| crystal | case | functional | result | measured |
|---|---|---|---|---|
| BaIn4 | (100) film, about 7 Å thick, with Mg for the outermost In | DFT (PBE) | E_vac − EF 3.36 eV | - |
| ZnO | (101̄0) surface plane, t_film = 5.6 Å | DFT (PBEsol) | VBM depth below vacuum 5.88 eV | ionisation energy = 7.82 eV ((10-10) face) |